First-principles data

Task: estimate the DFT-PBEsol result for beta-HfBaP₂O₈.
Answer: average electron effective mass 0.68 m_0

Q: What does LAK give for Tl₂SBr₆ (space group Fm3̄m)?
A: The calculated VBM–CBM gap is 1.58 eV.

Q: What does DFT (LDA) give for Bi₃AuCu₂Mg₆ (space group Immm)?
A: The calculated VBM–CBM gap is 0.00 eV.

Task: estimate the DFT-PBEsol result for Zn2SeTe (space group R-3m).
Answer: K0 72 GPa

Task: estimate the HLE17 result for CsCl-type VFe (-3% (001) biaxial strain, out-of-plane dimension fixed) (remark: doubtful: the run may have ended in a false, metastable or unconverged electronic or spin state).
Answer: electronic density of states near the Fermi level (within about 0.2 eV) 1.185 states/eV per atom, ⟨vF⟩ 3.108 10⁵ m/s, spin polarization ratio near the Fermi energy 70.73 % and largest on-site spin moment 1.211 Bohr magnetons
In experiments on unstrained VFe (Pm-3m), the ordered moment is 0.91 μB (for Fe, ordered alloy, average Fe moment).

Task: estimate the DFT-r2SCAN result for ReBa₂H₇ (space group Cm).
Answer: cell length a 8.097 Å, cell parameter along the b axis 8.696 Å, c-axis lattice parameter 5.758 Å, theoretical density 5.382 g/cm^3, average nearest-neighbour interatomic distance 1.896 Å and angle between the a and c axes of the conventional cell 134.6 degrees

Task: estimate the DFT-PBEsol result for Ni₂CuCo (space group P2/m).
Answer: mean interatomic distance between nickel and its 12 nearest neighbouring atoms 2.466 Å and mean interatomic distance between copper and its 12 nearest neighbouring atoms 2.465 Å

Q: What does DFT-r2SCAN give for inverse perovskite InLa₃O (uniaxial [110] strain of +0.75%) (remark: without LO-TO splitting)?
A: The maximum zone-center phonon frequency (no LO-TO splitting) is 332 cm-1.

Task: estimate the vdW-DF-cx result for TiIn₂ZnO₆ (space group R3).
Answer: calculated VBM–CBM gap 2.24 eV

Task: estimate the PET-MAD-S 1.6 (machine-learned potential) result for AlWMoTi₃ (space group I4/mmm).
Answer: softest optical mode frequency at q = 0 (negative if unstable) 93.91 cm-1

Task: estimate the DFT-r2SCAN result for Zr₂ScN₂ (space group Immm).
Answer: electron-phonon coupling constant λ 0.721 and mean free path le of conduction electrons at 300 K 3.615 nm

Q: What does DFT-r2SCAN give for Zn₄Hg₂S₃Se₃ (space group P3m1) (uniaxial [0001] strain of +2%)?
A: The E(ε) − E(0) is 2.747 meV atom⁻¹ and the uniaxial normal stress (compression negative) is 1.916 GPa.

Q: What does DFT (LDA) give for SrS2 (space group Immm)?
A: The calculated Eg^dir is 1.361 eV.

Q: What does DFT-r2SCAN give for defect chalcopyrite Ga₂ZnS₄?
A: The calculated Eg^dir is 2.941 eV.

Q: What does DFT-PBEsol give for Ag (space group Fm3̄m) (uniaxial [111] strain of -0.8%)?
A: The electrical resistivity at 300 K is 1.6 μΩ cm.
Measurements on unstrained Ag (fcc, Fm-3m) find a resistivity of 1.6 μΩ cm (293 K).

Task: estimate the r2SCAN-L result for sphalerite-type CdSe.
Answer: average volume per atom 29.3 A^3/atom
Experimentally, CdSe (P63mc) has a volume of 28.05 Å³/atom (diffraction).

Task: estimate the DFT-r2SCAN result for R-Nb2O5 (space group C2/m) (remark: without LO-TO splitting).
Answer: maximum zone-center phonon frequency (no LO-TO splitting) 826 cm-1
Experimentally, Nb2O5 (C2/m) has a highest zone-centre phonon of 995 cm⁻¹ (N, 298 K).

Q: What does DFT-PBEsol give for ZnHgMgTe₃ (space group Cm)?
A: The average volume per atom is 31.8 A^3/atom.

Q: What does r2SCAN+rVV10 give for AlPSiS (space group P3m1)?
A: The average electron effective mass is 0.52 m_0.

Q: What does DFT-HSE06 give for AgRhMg₄ (space group P4/mmm) (under 4.5 GPa) (remark: without LO-TO splitting)?
A: The maximum zone-center phonon frequency (no LO-TO splitting) is 361 cm-1.

Q: What does DFT-PBEsol give for MgSnP2O8 (space group C2/m) (-1% biaxial strain in the (100) plane) (remark: without LO-TO splitting)?
A: The maximum zone-center phonon frequency (no LO-TO splitting) is 1224 cm-1.

Q: What does DFT-PBEsol give for SrTiSb (space group I4/mmm) (on the lattice of SrScSb)?
A: The softest optical mode frequency at q = 0 (negative if unstable) is 52.97 cm-1.

Q: What does B1WC give for Cd4Zn2Se3STe2 (space group C2)?
A: The calculated VBM–CBM gap is 1.27 eV.

Q: What does DFT-r2SCAN give for NbFeF₆ (space group Fm3̄m) (+0.5% equibiaxial strain in (001)) (remark: doubtful: the run may have ended in a false, metastable or unconverged electronic or spin state)?
A: The softest optical mode frequency at q = 0 (negative if unstable) is -964.1 cm-1.